With DFT-PBEsol, we obtain for the InAlBSb3 (010) surface (Imm2, orthorhombic) (8.3 Å film) a surface energy of 0.51 J/m2.
Calculations on CdSe (P42/mnm, tetragonal) with B1WC yield a volume of 29.4 Å³/atom. In the lab, CdSe (P63mc) shows a volume of 28.05 Å³/atom (diffraction).